Computed values

Crystal, Space group, Case, measured, Method, Remark, Atomic volume [Å^3/atom]
Cs2NaTlF6, Fm-3m, -, -, r²SCAN, -, 18.2
AlHf5C2, "P-6m2, #187", -, -, GGA-PBEsol, -, 16.8
ordered CaInI1.5Cl1.5, "Cm, #8", -, -, SevenNet-l3i5 (machine-learned potential), -, 36.2
Y4Zr2C5N, Cm, -, -, PET-OMat-S (machine-learned potential), -, 14.9
ordered In0.25Al0.5Ga0.25As0.5Sb0.5, "Pm, #6", -, -, GGA-PBEsol, -, 27.0
Na4Cl3Br, Pm-3m, -, -, GGA-PBEsol, -, 23.2
Hf4PbGeAs6, I-42m, -, -, r²SCAN, -, 19.8
ordered AlP0.4As0.2Sb0.4, "R3m, #160", -3% isotropic strain within the (0001) plane, -, GGA-PBEsol, -, 23.2
Zr6RhSn, Pm-3, -, -, SG4, -, 20.4
HfPtSi, P-62m, -, HfPtSi (Pnma): volume = 15.91 Å³/atom (diffraction), LDA, -, 15.6
Pd2YAg, "P4/mmm, #123", -, -, TM, -, 18.1
CsHSe, "I4mm, #107", -, -, rev-vdW-DF2, -, 35.8
AlGa2P2As, "I-4m2, #119", -, -, GFN1-xTB (tight binding), -, 22.5
CdTaI4, "C2/m, #12", -, -, rVV10, doubtful: two programs disagree under rVV10, 35.5
PbZn3S4, P-43m, -, -, r²SCAN+rVV10+SOC, -, 22.7
ordered SnS1.75Se0.25, "R3m, #160", pressure: 4.5 GPa, -, GGA-PBEsol, -, 21.5